- calcite-type AlBO3 (R-3c): r2SCAN density ρ 3.60 g/cm^3, E$_{hull}$ (compound itself excluded from the hull) 2 meV atom⁻¹, cohesive energy 6.62 eV per atom
- TlNbO2F2 (Cc): HSE06 computed bandgap 4.1 eV
- Rh$_{2}$CdS$_{4}$ (No. 227): DD-r²SCANH with spin-orbit coupling energy by which the lowest direct gap exceeds the band gap with the DD-r2SCANH functional 0.08 eV
- NpCoC2 (P4/nmm): r2SCAN formation energy -0.1 eV per atom
- ZnO$_{2}$ (No. 205), (100) facet: r2SCAN specific surface energy 0.8 J m-2
- VTa$_{2}$B$_{2}$ (No. 127): r2SCAN √⟨v_F²⟩ 5.24 10⁵ m/s, a-axis plasma energy ħω_p 4.03 eV, plasma frequency ω$_{p}$ along b 4.03 eV, ω$_{p}$,c 4.69 eV
- AgCaI$_{3}$ (No. 148), (10$\bar{1}$7) facet: r2SCAN ionisation energy 6.6 eV
- NiTe (R3m), spin-orbit: if heavy: the Boltzmann equation for a metal (on r²SCAN's electron-phonon coupling, with PBEsol's spin-orbit correction) phonon-limited electrical resistivity at 300 K (r2SCAN, including any spin-orbit correction) 25.46 μΩ·cm, ρ$_{ph}$(300 K) along the best-conducting direction (r2SCAN, SOC-corrected where applicable) 13.40 μΩ·cm, maximum-to-minimum directional resistivity ratio from r2SCAN with any spin-orbit coupling correction 3.45, r2SCAN electron mean free path at 300 K, including any spin-orbit correction 7.2 nm, electron mean free time in the Drude model at 300 K 14.7 fs, ρ(300 K) for 8 nm × 8 nm wire (r2SCAN, SOC-corrected where applicable) 21.5 μΩ·cm
- IrBaP (No. 198): HSE06 computed bandgap 0.0 eV
- Ge$_{3}$N$_{4}$ (No. 31): r2SCAN bulk modulus B 195 GPa; vs observed: Ge3N4 (Fd-3m): bulk modulus 322 GPa (laser ultrasonics)
- ordered RbBr$_{0.5}$Cl$_{2.5}$ (No. 11), (001) facet: r²SCAN+rVV10 specific surface energy 0.2 J m-2
- TaSn$_{2}$Pb$_{4}$SbO$_{13}$ (No. 4): r2SCAN modulus of rigidity (G) 74 GPa, tensile modulus 188 GPa